DFT results

| crystal | symmetry | case | functional | result | experiment |
|---|---|---|---|---|---|
| monoclinic CrCoRbF₆ | C2/m | - | r²SCAN | largest local magnetic moment (spin contribution) 2.880 μ_B | - |
| Ca2Mn7F18 | P-1 | - | r²SCAN | largest local magnetic moment (spin contribution) 4.620 μ_B | - |
| Sb2Fe2Al2O9 | Pbam | - | PBE+U | largest local magnetic moment (spin contribution) 4.300 μ_B | - |
| cubic Ni₃Cu | Pm-3m | - | LDA (VWN) | largest local magnetic moment (spin contribution) 0.446 μ_B | - |
| rhombohedral SnMnSr₃O₆ | R-3c | - | r²SCAN | largest local magnetic moment (spin contribution) 4.510 μ_B | - |
| triclinic W₂CuLi₂O₈ | P-1 | +3% uniaxial strain along [100] | revPBE | largest local magnetic moment (spin contribution) 0.563 μ_B | W2CuLi2O8 (P-1): ordered moment 0.65 μB (for Cu, at 1.5 K, by neutron diffraction, on a polycrystal) |
| Nb3Mn2CoSi3 | Amm2 | - | PBE | largest local magnetic moment (spin contribution) 1.430 μ_B | - |
| rhombohedral Co₂FeSc | R-3m | - | PBE | largest local magnetic moment (spin contribution) 2.530 μ_B | - |
| BaMnO3 | R3m | - | PBEsol | largest local magnetic moment (spin contribution) 2.528 μ_B | BaMnO3 (hexagonal, P63/mmc): ordered moment 3 μB (for Mn, 1.8 K) |
| rhombohedral Ni₅FeO₈ | R-3m | - | PBE+U | largest local magnetic moment (spin contribution) 4.180 μ_B | - |
| Ni2Te2O9 | Fdd2 | - | PBE+U | largest local magnetic moment (spin contribution) 1.650 μ_B | - |
| triclinic Re₂O₄Cl₅ | P1 | +1.5% biaxial strain in the (001) plane | rev-vdW-DF2 | largest local magnetic moment (spin contribution) 0.708 μ_B; strain energy Es 0.145 meV per atom; mean biaxial stress (tension positive) 0.277 GPa | - |